Simulation summary

[r2SCAN+rVV10] Hf5GaTe2 (I4/mcm, no. 140): formation energy = -0.56 eV/atom
[r2SCAN+rVV10] Lu2SnTe4 (P4_122, no. 91): volume per atom = 33.3 Å3/atom
[r2SCAN+rVV10] RhSiTe3 (R-3): total magnetic moment per atom = 0.00 μB per atom
[r2SCAN] TcAl2 (I4/mmm, no. 139): maximum local magnetic moment = 0.51 Bohr magnetons, saturation magnetic polarisation Js = 0.22 T, absolute value of the spin polarization at EF = 50 %, min(E_non-FM) − EFM = 4 meV per magnetic atom
[r2SCAN] YFeN2 (I-42d, no. 122): computed smallest valence-to-conduction band separation at the same k-point = 1.70 eV
[r2SCAN+rVV10] mercuric bromoiodide (HgIBr) (P2_12_12_1, no. 19): shear modulus = 6 GPa, Young's modulus (Y) = 15 GPa
[r2SCAN] NaCuZrSe3 (Pnma): volume per atom = 22.5 Å3/atom
[r2SCAN] TaNF (I4/mmm): volume per atom = 13.5 Å3/atom
[HSE06] AgSnF6 (P-1, no. 2): computed bandgap energy = 2.89 eV
[r2SCAN] CsCuFeF6 (P41): volume per atom = 15.6 Å3/atom
[r2SCAN+U] MnCr2O2F4 (P4_2/mnm, no. 136): volume per atom = 11.3 Å3/atom
[HSE06] MgHf2TaN5 (Cm, no. 8): computed smallest valence-to-conduction band separation at the same k-point = 3.52 eV
[HSEsol] beryllium selenide (BeSe) (P6_3mc, no. 186): formation energy = -0.96 eV/atom
[r2SCAN] SrAgSn (P6_3/mmc, no. 194): volume per atom = 28.9 Å3/atom
[r2SCAN+rVV10] HfGeTe4 (Cmc21): computed monolayer Eg,dir − Eg = 0.00 eV, IP of the freestanding monolayer = 4.93 eV, vacuum level difference across the freestanding monolayer = 0.00 eV, computed ΔEg (free-standing 1L − bulk) = 0.52 eV, 2D magnetization M2D of a freestanding layer = 0 μB per nm²
[r2SCAN+U] cobalt(II) metavanadate (CoV2O6) (C2/c, no. 15): volume per atom = 13.3 Å3/atom [measured: CoV2O6 (C2): volume 11.12 Å³/atom (diffraction)]